First-principles data

According to r2SCAN meta-GGA, Ba2Cu2RhF12 in P-1 has a mean atomic volume of 13.4 A^3/atom.
At the r2SCAN+rVV10 level, CdSnAsP in Cc, no. 9 shows a mean atomic volume of 26.5 A^3/atom.
According to r2SCAN+rVV10, BiSbF₈ in P2₁/m, no. 11 has a mean atomic volume of 14.3 A^3/atom.
At the r2SCAN+U level, bismuth magnesium iron oxide (BiMg₂FeO₆) in R3, no. 146 shows a mean atomic volume of 11.1 A^3/atom.
At the r2SCAN meta-GGA level, intermetallic YbCuAl in P6̄2m, no. 189 shows a mean atomic volume of 18.7 A^3/atom.
At the r2SCAN+rVV10 level, La₃GeS₆ in Cmc2₁, no. 36 shows a mean atomic volume of 26.4 A^3/atom.
According to r2SCAN meta-GGA, cadmium beryllium oxide (CdBeO₂) in I4̄2d, no. 122 has a mean atomic volume of 10.3 A^3/atom.
At the r2SCAN meta-GGA level, lutetium platinum phosphide (LuPtP) in P6̄m2, no. 187 shows a mean atomic volume of 18.2 A^3/atom.
According to r2SCAN+rVV10, ordered Cd₀.₅Zn₀.₅Se in R3m, no. 160 has a mean atomic volume of 25.3 A^3/atom.
According to r2SCAN meta-GGA, ordered Ga₀.₅Al₀.₅PO₄ in C2, no. 5 has a mean atomic volume of 14.2 A^3/atom.
At the r2SCAN meta-GGA level, sodium cadmium chloride (Na₂CdCl₄) in Pbam, no. 55 shows a mean atomic volume of 23.6 A^3/atom.
At the r2SCAN meta-GGA level, potassium lithium iridium oxide (KLi₆IrO₆) in R3̄m, no. 166 shows a mean atomic volume of 9.8 A^3/atom.
According to r2SCAN+U, CuNi₂SbO₆ in R3, no. 146 has a mean atomic volume of 10.3 A^3/atom.
According to r2SCAN meta-GGA, filled skutterudite UFe₄P₁₂ has a mean atomic volume of 13.7 A^3/atom.
At the r2SCAN meta-GGA level, thallium protactinium fluoride (Tl₂PaF₇) in C2/c, no. 15 shows a mean atomic volume of 16.6 A^3/atom.
According to r2SCAN meta-GGA, SrHf(BO3)2 in R-3 has a mean atomic volume of 12.1 A^3/atom.
At the r2SCAN meta-GGA level, lutetium molybdate (Lu₂Mo₃O₁₂) in C2/c, no. 15 shows a mean atomic volume of 12.9 A^3/atom.
According to r2SCAN meta-GGA, barium osmium oxide (BaOsO₃) in Pm3̄m, no. 221 has a mean atomic volume of 13.1 A^3/atom.
According to r2SCAN meta-GGA, magnesium nitrate (Mg(NO₃)₂) in Pa3̄, no. 205 has a mean atomic volume of 12.0 A^3/atom.
According to r2SCAN+rVV10, Sn(SO₄)₂·2H₂O in P2₁/c, no. 14 has a mean atomic volume of 10.5 A^3/atom. In experiments on it, the volume is 10.86 Å³/atom (293 K, diffraction).
At the r2SCAN meta-GGA level, strontium iridium niobium oxide (Sr₂IrNbO₆) in C2/m, no. 12 shows a mean atomic volume of 12.6 A^3/atom.
According to r2SCAN meta-GGA, Ba₅Ta₂O₉Cl₂ in P6₃/mmc, no. 194 has a mean atomic volume of 21.4 A^3/atom. In experiments on it, the volume is 21.32 Å³/atom (150 K, diffraction).
According to r2SCAN meta-GGA, GdTa3O9 in C2/m has a mean atomic volume of 11.7 A^3/atom.
According to r2SCAN meta-GGA, PbZrO3 in R-3c has a mean atomic volume of 14.2 A^3/atom. Experimentally, PbZrO3 (Pbam) has a volume of 14.25 Å³/atom (300 K, diffraction).
At the r2SCAN+rVV10 level, Sr₂SiSe₂S₂ in P2₁/m, no. 11 shows a mean atomic volume of 25.6 A^3/atom.
According to r2SCAN meta-GGA, rubidium gadolinium copper sulfide (RbGd₂CuS₄) in Cmcm, no. 63 has a mean atomic volume of 24.0 A^3/atom. In experiments on it, the volume is 23.69 Å³/atom (153 K, diffraction).
According to r2SCAN+rVV10, magnesium indium gallium selenide (MgInGaSe₄) in I4̄, no. 82 has a mean atomic volume of 26.9 A^3/atom.
According to r2SCAN+rVV10, botallackite (copper oxychloride) has a mean atomic volume of 10.7 A^3/atom. As measured, Cu2(OH)3Cl (P21/m) has a volume of 10.92 Å³/atom (diffraction).
According to r2SCAN+rVV10, rubidium praseodymium selenide (RbPrSe₂) in R3̄m, no. 166 has a mean atomic volume of 32.7 A^3/atom. Measurements on it find a volume of 32.34 Å³/atom (153 K, diffraction).
According to r2SCAN+U, gillardite (Cu₃Ni(OH)₆Cl₂) has a mean atomic volume of 10.4 A^3/atom.
According to r2SCAN meta-GGA, gallium zirconium nitride (GaZr₄N₃) in P6₃/mmc, no. 194 has a mean atomic volume of 14.1 A^3/atom.
According to r2SCAN+U, perovskite rubidium manganese fluoride in Pm3̄m, no. 221 has a mean atomic volume of 15.3 A^3/atom.